DFT results

compound & symmetry & system & measured & functional & remark & result \\
\hline
ScIn$_4$AlN$_6$ & Cm & - & - & GGA-PBE & - & electron effective mass m* 0.14 m0 \\
SrAl$_2$TiO$_6$ & R32 & - & - & r²SCAN & - & volume 10.1 Å3/atom \\
LuFe$_2$ & Fd$\bar{3}$m & - & - & SevenNet-0 (machine-learned potential) & - & ΔE$_f$ -0.25 eV per atom \\
wurtzite gallium antimonide & - & - & GaSb (P63mc): band gap 0.84 eV (nanostructure, monochromated valence EELS onset) & r²SCAN & - & calculated direct band gap 0.381 eV \\
YMn2Sb2 & P-3m1 & - & - & GGA-PBEsol & - & volume 22.8 Å3/atom \\
Ge3SeTe2 & C2/m & - & - & r²SCAN & - & minimum distance from Se to its nearest neighbors 2.850 Å; distance from Se to its farthest first-shell neighbor 2.874 Å \\
lithium osmate (LiOsO$_3$) & R$\bar{3}$c & -0.75% biaxial strain in the (0001) plane & - & LAK & - & volume 10.0 Å3/atom \\
Sr$_2$HfZrO$_6$ & P4/mmm & - & - & GGA-PBEsol & - & volume 13.9 Å3/atom \\
NbZr$_2$Mo$_3$N$_6$ & P3m1 & - & - & rVV10 & doubtful & largest on-site spin moment 0.593 Bohr magnetons \\
SrInGe & Pnma & +3% uniaxial strain along [100], other dimensions held & - & GGA-PBE & - & calculated energy band gap 0.00 eV \\
ordered Sn$_{0.1}$Ge$_{0.1}$Si$_{0.8}$ & R3m & +1.5% biaxial strain in the (0001) plane, other dimensions held & - & HSE & doubtful: the step to a band edge, which was taken from another method's bands, may not hold here & calculated direct band gap 0.869 eV \\
zinc oxide (ZnO) & - & -2% uniaxial strain along [0001] & unstrained ZnO (P63mc): volume 11.80 Å³/atom (diffraction) & Tersoff (force field) & - & volume 11.7 Å3/atom \\
NiAs-type vanadium monosulfide & - & - & formation enthalpy -188 kJ/mol (B8, 298 K) & SevenNet-0 (machine-learned potential) & - & ΔE$_f$ -0.87 eV per atom \\
Ga$_4$Al$_2$N$_3$As$_3$ & P3m1 & - & - & PET-MAD-S 1.6 (machine-learned potential) & - & B$_0$ 104 GPa \\
W$_3$S$_4$Se$_2$ & - & freestanding sheet & - & HSE06@PBE & - & calculated direct band gap 2.400 eV \\
Fe3Ta4O13 & Cm & - & - & PBE+U & - & volume 14.9 Å3/atom \\
Cd$_5$Ge$_3$H & I4/mcm & - & - & PBE+D3(BJ) & - & volume 19.8 Å3/atom \\
cobalt (Co) & I$\bar{4}$3m & - & Co (α): density 8.9 g/cm³ (293 K) & GGA-PBE & - & mass per unit volume 8.821 g/cm3; mean nearest-neighbour (NN) spacing 2.312 Å; unit-cell edge length a 8.633 Å; mean first-shell distance ⟨R⟩ for the Co site 2.556 Å \\
ordered Rb$_{0.4}$K$_{0.6}$Cl & C2/m & - & - & SevenNet-0+D3(BJ) (machine-learned potential) & - & volume 28.2 Å3/atom \\
NbVGa6 & C2/m & - & - & GGA-PBE & - & electronic density of states near the Fermi level (within about 0.2 eV) 0.197 states/eV per atom \\
CdI2-type MgBr2 & P-3m1 & -1% biaxial strain in the (0001) plane & - & PET-MAD-S 1.6+D3(BJ) (machine-learned potential) & without LO-TO splitting & top zone-centre optical mode 320 cm⁻¹ \\
yttrium orthoaluminate (YAlO$_3$) & R$\bar{3}$c & +3% biaxial strain in the (0001) plane & - & GGA-PBE & - & E$_{strain}$ 25.45 meV atom⁻¹; average in-plane stress (tensile positive) 12.86 GPa \\
PdNiGeSi & Pm & -1% uniaxial strain along [100] & - & r²SCAN & - & electronic density of states near the Fermi level (within about 0.4 eV) 0.272 states/eV per atom; E$_{strain}$ 0.668 meV atom⁻¹; applied uniaxial stress (σ > 0 for tension) -1.537 GPa \\
GeGa$_2$Te$_4$ & R$\bar{3}$m & +1.6% biaxial strain in the (0001) plane & - & rev-vdW-DF2 & - & strain along the (0001) plane normal -2.417 % \\